Compound; Symmetry; System; Theory; Remark; Result; measured
HfNb3S8; P2/m, No. 10; -; PBE+D3(BJ); -; "electronic density of states near the Fermi level (within about 0.4 eV) 0.452 states/eV per atom; energy difference ΔE with respect to the P-3m1 ordered configuration 0.947 meV atom⁻¹"; -
V3Se4; C2/m, No. 12; spins alternating (010) planes; vdW-DF-cx; -; "electronic density of states near the Fermi level (within about 0.4 eV) 0.575 states/eV per atom; largest single-site spin moment (m_max) 1.827 Bohr magnetons"; -
Ti2NbAlC2; P3m1, No. 156; at 6 GPa; PBE; -; electronic density of states near the Fermi level (within about 0.4 eV) 0.323 states/eV per atom; -
VW; R-3m, No. 166; -; r2SCAN; doubtful; electronic density of states near the Fermi level (within about 0.4 eV) 0.811 states/eV per atom; -
Ag5In3Bi4; Pmm2; -; PBE; doubtful: it relaxed to a cell whose proportions differ from the given one's by over 8%; electronic density of states near the Fermi level (within about 0.4 eV) 0.382 states/eV per atom; -
CoAgCuPd; P3m1; +2.4% biaxial strain in the (0001) plane; PBEsol; -; "electronic density of states near the Fermi level (within about 0.4 eV) 0.833 states/eV per atom; near-E_F spin polarization -60.01 %; largest single-site spin moment (m_max) 1.842 Bohr magnetons; ⟨σ_∥⟩ (tension positive) 4.545 GPa"; -
Hf2NbVO8; Cmm2; -3% uniaxial strain along [100], other dimensions held; PBEsol; doubtful; "electronic density of states near the Fermi level (within about 0.4 eV) 0.313 states/eV per atom; near-E_F spin polarization 93.76 %"; -
TiMoAl4; P2/c, No. 13; -; BLYP; -; electronic density of states near the Fermi level (within about 0.4 eV) 0.690 states/eV per atom; -
Nb3Te4; P6_3/m, No. 176; -; PBEsol; -; electronic density of states near the Fermi level (within about 0.4 eV) 0.422 states/eV per atom; -
Hf2GeNbO8; Pmm2, No. 25; on the lattice of Hf2ZrNbO8; PBE+U; doubtful; electronic density of states near the Fermi level (within about 0.4 eV) 0.202 states/eV per atom; -
Y5AsSe3Te3; P3m1; -; LDA; -; electronic density of states near the Fermi level (within about 0.4 eV) 0.571 states/eV per atom; -
PtSSe; P3m1; +1% uniaxial strain along [1-100]; PBE+D3(BJ); -; "electronic density of states near the Fermi level (within about 0.4 eV) 0.211 states/eV per atom; E_strain 0.837 meV atom⁻¹; σ (uniaxial, tension positive) 1.502 GPa"; -
Cu2NiSe3; P-6m2, No. 187; -; r2SCAN; -; "electronic density of states near the Fermi level (within about 0.4 eV) 0.580 states/eV per atom; near-E_F spin polarization -40.35 %; largest single-site spin moment (m_max) 0.849 Bohr magnetons"; -
NbMoN2; Pnnm; -; PBEsol; -; electronic density of states near the Fermi level (within about 0.4 eV) 0.431 states/eV per atom; -
NbO2; C2/m; +2.4% biaxial strain in the (100) plane; AM05; -; electronic density of states near the Fermi level (within about 0.4 eV) 0.286 states/eV per atom; -
In; R-3m, No. 166; -; LAK; doubtful; electronic density of states near the Fermi level (within about 0.4 eV) 0.428 states/eV per atom; -
Re4Se3Te5; P3m1; -; rev-vdW-DF2; -; "electronic density of states near the Fermi level (within about 0.4 eV) 0.837 states/eV per atom; near-E_F spin polarization 5.59 %; largest single-site spin moment (m_max) 0.482 Bohr magnetons"; -
VMoO5; P4/n, No. 85; +2.4% biaxial strain in the (001) plane; LDA; -; "electronic density of states near the Fermi level (within about 0.4 eV) 0.358 states/eV per atom; largest single-site spin moment (m_max) 0.002 Bohr magnetons"; unstrained VMoO5 (P4/n): ordered moment = 0.41 μB (for V, 2 K, neutron powder diffraction)
TiMoN2; P6_3/mmc, No. 194; -; r2SCAN; -; electronic density of states near the Fermi level (within about 0.4 eV) 0.531 states/eV per atom; -
PdNi9Al2; P4/mmm, No. 123; -1% biaxial strain in the (001) plane; PBE; -; "electronic density of states near the Fermi level (within about 0.4 eV) 1.124 states/eV per atom; near-E_F spin polarization -32.09 %; largest single-site spin moment (m_max) 0.476 Bohr magnetons; E_strain 1.645 meV atom⁻¹; ⟨σ_∥⟩ (tension positive) -2.194 GPa"; -
Pt4Ni4Pd3Si5; Pm; +2.25% shear strain between [010] and [001]; r2SCAN; -; electronic density of states near the Fermi level (within about 0.4 eV) 0.456 states/eV per atom; -
LaIr3GeSi; P6/mmm, No. 191; -; PW91; -; electronic density of states near the Fermi level (within about 0.4 eV) 0.293 states/eV per atom; -
Ca3Cu2O4Cl2; I4/mmm, No. 139; +1.2% uniaxial strain along [001]; PBEsol; -; "electronic density of states near the Fermi level (within about 0.4 eV) 0.140 states/eV per atom; E_strain 0.326 meV atom⁻¹; σ (uniaxial, tension positive) 0.570 GPa"; -
ZnMn2Se4; Fd-3m; -; LDA; -; "electronic density of states near the Fermi level (within about 0.4 eV) 0.579 states/eV per atom; near-E_F spin polarization 21.17 %; largest single-site spin moment (m_max) 3.476 Bohr magnetons"; -